Calculated properties

DFT-PBE run on B3N2P (No. 119) (remark: without LO-TO splitting) finished: highest phonon wavenumber at q = 0 (without LO–TO splitting) = 1021 cm⁻¹
DFT-PBEsol run on inverse perovskite Sc3AlC (remark: without LO-TO splitting) finished: highest phonon wavenumber at q = 0 (without LO–TO splitting) = 461 cm⁻¹
PET-OMAD-S (machine-learned potential) run on TiAl3 (No. 65) (remark: without LO-TO splitting) finished: highest phonon wavenumber at q = 0 (without LO–TO splitting) = 385 cm⁻¹
PET-OMAD-S (machine-learned potential) run on Be (No. 194), under an applied pressure of 3 GPa (remark: without LO-TO splitting) finished: highest phonon wavenumber at q = 0 (without LO–TO splitting) = 728 cm⁻¹
DFT-PBEsol run on zinc-blende GaP (No. 216), under an applied pressure of 2 GPa (remark: without LO-TO splitting) finished: highest phonon wavenumber at q = 0 (without LO–TO splitting) = 367 cm⁻¹; vs observed: GaP (F-43m) at ambient pressure: highest zone-centre phonon 364.2 cm⁻¹ (far-infrared ellipsometry)
DFT-PBEsol run on δ-WC, +2.25% (10-10) biaxial strain (remark: without LO-TO splitting) finished: highest phonon wavenumber at q = 0 (without LO–TO splitting) = 596 cm⁻¹
PET-OMAD-S (machine-learned potential) run on alpha-Sc (remark: without LO-TO splitting) finished: highest phonon wavenumber at q = 0 (without LO–TO splitting) = 190 cm⁻¹; vs observed: highest zone-centre phonon 230.5 cm⁻¹ (inelastic neutron scattering)
DFT-PBEsol run on Ti2VCN2 (I4mm) (remark: without LO-TO splitting) finished: highest phonon wavenumber at q = 0 (without LO–TO splitting) = 668 cm⁻¹
DFT-PBEsol run on LaScO3 (No. 187), under an applied pressure of 3 GPa (remark: without LO-TO splitting) finished: highest phonon wavenumber at q = 0 (without LO–TO splitting) = 671 cm⁻¹
PET-OMAD-S (machine-learned potential) run on α-MoB2, under an applied pressure of 10 GPa (remark: without LO-TO splitting) finished: highest phonon wavenumber at q = 0 (without LO–TO splitting) = 895 cm⁻¹
DFT-PBE run on YSe (No. 225), lattice parameters set to YS values (remark: without LO-TO splitting) finished: highest phonon wavenumber at q = 0 (without LO–TO splitting) = 253 cm⁻¹
DFT (LDA) run on hcp Cd (P63/mmc), at 2 GPa (remark: without LO-TO splitting) finished: highest phonon wavenumber at q = 0 (without LO–TO splitting) = 134 cm⁻¹